When ordered MgSe0.5Te0.5 (R3m) (biaxially strained by -3.6% in the (0001) plane, cell otherwise fixed) is calculated with GGA-PBEsol, the minimum optical phonon frequency ω_min at the Γ point (imaginary modes negative) is 32.51 cm-1.

We ran GGA-PBEsol on ordered Ba0.5Sr0.5LaAu4 (Immm) and found that its minimum optical phonon frequency ω_min at the Γ point (imaginary modes negative) is 30.11 cm-1.

When InGa4PAs4 (R3m) (at 3 GPa) is calculated with r2SCAN meta-GGA, the minimum optical phonon frequency ω_min at the Γ point (imaginary modes negative) is 37.99 cm-1.

When cadmium diphosphide (Pna21) is calculated with GGA-PBEsol, the minimum optical phonon frequency ω_min at the Γ point (imaginary modes negative) is 56.19 cm-1, the mean κ_lat (T = 300 K) is 9.318 W/mK and the average lattice thermal conductivity of the isotopically pure crystal at room temperature is 9.517 W/mK. In experiments on CdP2 (P43212), the thermal conductivity is 15 W/(m K) (single crystal, 300 K).

We ran MACE-MPA-0 (machine-learned potential) on NaCl-type cadmium sulfide (biaxially strained by +1% in the (110) plane, cell otherwise fixed) and found that its minimum optical phonon frequency ω_min at the Γ point (imaginary modes negative) is 100.3 cm-1.

When 10H-zinc sulfide is calculated with GGA-PBEsol, the minimum optical phonon frequency ω_min at the Γ point (imaginary modes negative) is 27.28 cm-1, the average high-frequency dielectric constant is 6.083, the long-wavelength index of refraction (isotropic average) is 2.466 and the optical birefringence (extraordinary minus ordinary) is 0.004. In experiments on ZnS (phase not stated), the refractive index is 2.36 (at 600 nm). In experiments on ZnS (wurtzite, P63mc), the size of the birefringence is 0.02. In experiments on ZnS (zincblende, F-43m), the electronic permittivity is 5.07.

We ran r2SCAN meta-GGA on AgGeSb (P63mc) (in the NaGeSb lattice) and found that its minimum optical phonon frequency ω_min at the Γ point (imaginary modes negative) is -32.72 cm-1.

We ran HSE06+D3 on hydrogen chloride (Cmc21) (at 1 GPa) and found that its minimum optical phonon frequency ω_min at the Γ point (imaginary modes negative) is 68.37 cm-1.

When CaLa2Ir (R3m) (at 4 GPa) is calculated with HSE06 hybrid DFT, the minimum optical phonon frequency ω_min at the Γ point (imaginary modes negative) is 66.72 cm-1.

When SrHgSi (P63/mmc) is calculated with BEEF-vdW, the minimum optical phonon frequency ω_min at the Γ point (imaginary modes negative) is 40.85 cm-1.

We ran HSE06 hybrid DFT on ordered Hf0.5Ti0.5Zn (P4mm) and found that its minimum optical phonon frequency ω_min at the Γ point (imaginary modes negative) is 110.1 cm-1.

We ran GGA-PBEsol on MgZn2O3 (P3m1) (biaxially strained by +4.5% in the (0001) plane, cell otherwise fixed) and found that its minimum optical phonon frequency ω_min at the Γ point (imaginary modes negative) is 84.20 cm-1.

We ran r2SCAN meta-GGA on orthorhombic yttrium indium oxide (biaxial ε∥ = +1.6%, (010) plane) and found that its minimum optical phonon frequency ω_min at the Γ point (imaginary modes negative) is -55.69 cm-1, its average high-frequency dielectric constant is 4.260 and its long-wavelength index of refraction (isotropic average) is 2.064.

We ran r2SCAN meta-GGA on InGa2AlN2As2 (Pm) (at 4 GPa) and found that its minimum optical phonon frequency ω_min at the Γ point (imaginary modes negative) is 52.71 cm-1.

We ran GGA-PBEsol on Hf4Mo (I4/m) and found that its minimum optical phonon frequency ω_min at the Γ point (imaginary modes negative) is 52.09 cm-1.

When Na3EuBi2S6 (C2/m) is calculated with r2SCAN meta-GGA, the minimum optical phonon frequency ω_min at the Γ point (imaginary modes negative) is 48.92 cm-1.